DFT results

Compound; Space group; Method; V/N [Å³/atom]; observed
NiIr3B3; R-3, #148; r²SCAN; 11; -
RuRh2Ge4; C2/m, #12; r²SCAN; 17; -
TiPd9In2; P4/mmm; r²SCAN; 16; -
Mn(BH4)2; I4_1/acd, #142; r²SCAN; 8; volume 8.51 Å³/atom (295 K, diffraction)